First-principles data

Compound	Space group	measured	Method	Remark	Theoretical energy band gap [eV]
vanadium dioxide(B)	C2/m, #12	band gap 0.6 eV (give or take 0.1, in a phase that strain holds, at an unstated temperature, by infrared spectroscopy and ellipsometry, on a twinned crystal)	r²SCANh	-	0.37
Ba2Bi2O5	P2_1/c, #14	-	DD-r²SCANH with spin-orbit coupling	-	3.49
Sn2Sb2Se5	P-3m1, #164	-	HSE06+D3	-	0.27
BaPbSi2O6	Cmcm, #63	-	HSE06	-	5.19
Ag10Si3S11	P-1	-	HSE06	-	2.07
Cd2SiCAs4	I-4, #82	-	HSE06	-	1.13
Na3AgSn2O6	C2/m	-	HSE06	-	2.45
HfSnO4	P2/c	-	DD-r²SCANH with spin-orbit coupling	-	6.36
CsNaSn	P-3m1, #164	-	r²SCAN+rVV10	-	0.00
Hf12Sn3TcO32	C2, #5	-	PBE0	-	4.58
Ta3W5	Im-3m, #229	-	revTPSS	-	0.00
PbTm2Se4	I-42d, #122	-	HSE06	4f levels left out	2.27
BiTeS	P2_1/c, #14	-	HSE06	-	0.19
CsBSe3	P2_1/c, #14	-	HSE06 with spin-orbit coupling	-	2.63
BaBi2O4	C2/m, #12	-	DD-RSH-CAM with spin-orbit coupling	-	5.00
ZrSnO4	Cmmm, #65	-	G0W0 with spin-orbit coupling	-	4.37
Mg2CdZnO4	I-42m, #121	-	TASK	-	2.90
InGa3As4	P-43m	In0.25Ga0.75As (alloy, F-43m): band gap 1.18 eV (film, strained on GaAs, optical measurement)	G0W0 with spin-orbit coupling	-	0.93
paraguanajuatite (bismuth(III) selenide)	-	band gap 0.27 eV (tetradymite, 298 K)	r²SCAN+rVV10	-	0.61
CuInSeS	I212121	CuInSeS (I-42d): band gap 1.25 eV (powder, diffuse reflectance)	HSE06	-	0.98
BiInO4	Cmmm	-	HSE06	-	0.73
Lu6WO12	R-3, #148	-	r²SCAN+rVV10	-	2.99
Zn2Ge2AsP3	C2	-	HSE06	-	1.79
Cs2Bi2O5	Imma, #74	-	HSE06	-	0.00
Ba3Bi2O8	R-3m	-	HSE06	-	2.93
CdZn2Te3	Cc	-	HSEsol	-	1.94
TbSbTe3	R3m, #160	-	HSE06	4f levels left out	1.11
LaScPt	P4/nmm	-	r²SCAN+rVV10	-	0.00
cubic tin(II) telluride	-	band gap 0.18 eV	HSE06	-	0.20
SiTeS	P21/c	-	HSE06	-	2.66
Hf5Zr2N2	C2/m, #12	-	PBEsol	-	0.00
BaTi5O11	P21/c	-	DD-r²SCANH with spin-orbit coupling	-	4.85